First-principles data

K2PbSTe (space group P2_1/m, #11), +1.2% shear strain between [100] and [010]; r²SCAN (remark: without LO-TO splitting); highest zone-center phonon: 290 cm-1
LaPd4Zn intermetallic (space group Cmmm, #65), -3% biaxial strain in the (100) plane; r²SCAN (remark: without LO-TO splitting); highest zone-center phonon: 264 cm-1
litharge (lead(II) oxide), +1.6% uniaxial strain along [100]; r2SCAN+rVV10 (remark: without LO-TO splitting); highest zone-center phonon: 423 cm-1
TiMoTe4 (space group Pmmn); r2SCAN+rVV10 (remark: without LO-TO splitting); highest zone-center phonon: 284 cm-1
ZrGa2 intermetallic (space group Cmcm, #63); MACE-MPA-0 (machine-learned potential) (remark: without LO-TO splitting); highest zone-center phonon: 229 cm-1
ordered Cd0.4Hg0.4Zn0.2S (space group I-4m2, #119), -0.5% biaxial strain in the (001) plane; Stillinger-Weber (force field) (remark: without LO-TO splitting); highest zone-center phonon: 432 cm-1
ordered Ba0.5Ca0.5Au (space group P4/mmm, #123); HSE (remark: without LO-TO splitting); highest zone-center phonon: 168 cm-1
CoSi (space group Immm); GGA-PBEsol (remark: without LO-TO splitting); highest zone-center phonon: 521 cm-1 [experiment: CoSi (P213): highest zone-centre phonon = 420 cm⁻¹ (single crystal, infrared reflectivity)]
LiSbS2 (space group Pnma, #62); rVV10 (remark: without LO-TO splitting); highest zone-center phonon: 425 cm-1
SrRh3Ga2 (space group P6/mmm); GGA-PBEsol (remark: without LO-TO splitting); highest zone-center phonon: 281 cm-1
Ge2BiGaTe5 (space group Cm, #8), on the lattice of Ge2BiSbTe5; GGA-PBEsol (remark: without LO-TO splitting); highest zone-center phonon: 189 cm-1
nickel sulfide (Ni3S) (space group Cmcm, #63); GGA-PBEsol (remark: without LO-TO splitting); highest zone-center phonon: 444 cm-1
Sc2CSb (space group P6_3/mmc, #194), on the lattice of Ti2CSb; CHGNet 0.3.0 (machine-learned potential) (remark: without LO-TO splitting); highest zone-center phonon: 453 cm-1
TaNbMo2 (space group Pm); PET-OMat-S (machine-learned potential) (remark: without LO-TO splitting); highest zone-center phonon: 233 cm-1
titanium vanadium carbide (TiVC2) (space group R-3m, #166); MACE-MPA-0 (machine-learned potential) (remark: without LO-TO splitting); highest zone-center phonon: 707 cm-1
SiH3I (space group Pmn2_1, #31); r2SCAN+D3(BJ) (remark: without LO-TO splitting); highest zone-center phonon: 2260 cm-1
Sr3BSbO3 (space group P63/mmc); r²SCAN (remark: without LO-TO splitting); highest zone-center phonon: 1230 cm-1
WOCl4 (tungsten oxytetrachloride) (space group I4, #79); vdW-DF-cx (remark: without LO-TO splitting); highest zone-center phonon: 766 cm-1
TaVSn2 intermetallic (space group I4mm, #107), at 3 GPa; PET-OMAD-S (machine-learned potential) (remark: without LO-TO splitting); highest zone-center phonon: 243 cm-1
L12 Ni3Fe, -3% uniaxial strain along [110], other dimensions held; GGA-PBEsol (remark: without LO-TO splitting); highest zone-center phonon: 321 cm-1
ordered Rb0.5K0.5Cl (space group Fm-3m, #225); HSE (remark: without LO-TO splitting); highest zone-center phonon: 127 cm-1
ScIrGa intermetallic (space group P-6m2, #187); GGA-PBEsol (remark: without LO-TO splitting); highest zone-center phonon: 252 cm-1
N (nitrogen) (space group P6_3/mmc, #194), at 1 GPa; r2SCAN+D3(BJ) (remark: without LO-TO splitting); highest zone-center phonon: 2420 cm-1 [experiment: N2 (Pa-3) at ambient pressure: highest zone-centre phonon = 2328 cm⁻¹ (Raman)]
NaLi2BrI2 (space group I4/mmm, #139), at 2 GPa; r²SCAN (remark: without LO-TO splitting); highest zone-center phonon: 203 cm-1
perovskite bismuth indate (space group Pna2_1, #33); GGA-PBEsol (remark: without LO-TO splitting); highest zone-center phonon: 569 cm-1
Zr3Cu4Ga2 intermetallic (space group P-62m, #189); GGA-PBEsol (remark: without LO-TO splitting); highest zone-center phonon: 250 cm-1
ZnS (zinc sulfide) (space group P6_3mc, #186), +1% uniaxial strain along [1-100]; GGA-PBEsol (remark: without LO-TO splitting); highest zone-center phonon: 338 cm-1 [experiment: unstrained ZnS (F-43m): highest zone-centre phonon = 276.9 cm⁻¹ (inelastic neutron scattering at room temperature)]
Sb2S3 (space group P21/c); rVV10 (remark: without LO-TO splitting); highest zone-center phonon: 320 cm-1
HfTa2N (space group P4/nmm); HSE (remark: without LO-TO splitting); highest zone-center phonon: 579 cm-1
ScGaN2 (space group R3m); r²SCAN (remark: without LO-TO splitting); highest zone-center phonon: 707 cm-1
PtNi2Pb intermetallic (space group I-4m2, #119); MACE-MPA-0 (machine-learned potential) (remark: without LO-TO splitting); highest zone-center phonon: 153 cm-1
MgNb2Ir3 (space group P4/mmm); HSE (remark: without LO-TO splitting); highest zone-center phonon: 328 cm-1